| Compound | Symmetry | System | Functional | Remark | Result | expt. |
|---|---|---|---|---|---|---|
| AuTlTe2 | I-4m2 | - | MACE-MPA-0 (machine-learned potential) | - | mean atomic volume 30.7 Å³/atom | - |
| TaReSe4 | No. 187 | - | PBE+D3(BJ) | - | formation energy from the elements -0.48 eV/atom | - |
| SrScGeH | No. 187 | - | PBE | - | mean atomic volume 21.5 Å³/atom | - |
| zincblende HgTe | - | - | Stillinger-Weber (force field) | - | mean atomic volume 33.7 Å³/atom | volume = 33.70 Å³/atom (diffraction) |
| CdZnS2 | No. 186 | +1% biaxial strain in the (10-10) plane | PBEsol | doubtful | static εr 9.7 | - |
| SrSnSe2 | Imma | - | PBE | - | mean atomic volume 29.9 Å³/atom | - |
| M'-YTaO4 | - | - | PBE | without LO-TO splitting | highest optical phonon frequency at Γ 786 cm^-1 | highest zone-centre phonon = 818 cm⁻¹ (M' (modified monoclinic), powder, Raman-active modes only, Raman spectroscopy) |
| CsBiO2 | No. 99 | - | MACE-MPA-0 (machine-learned potential) | - | stiffness matrix element C11 39.31 GPa; stiffness matrix element C12 71.71 GPa; stiffness matrix element C13 24.73 GPa; stiffness matrix element C33 30.43 GPa; stiffness matrix element C44 19.29 GPa | - |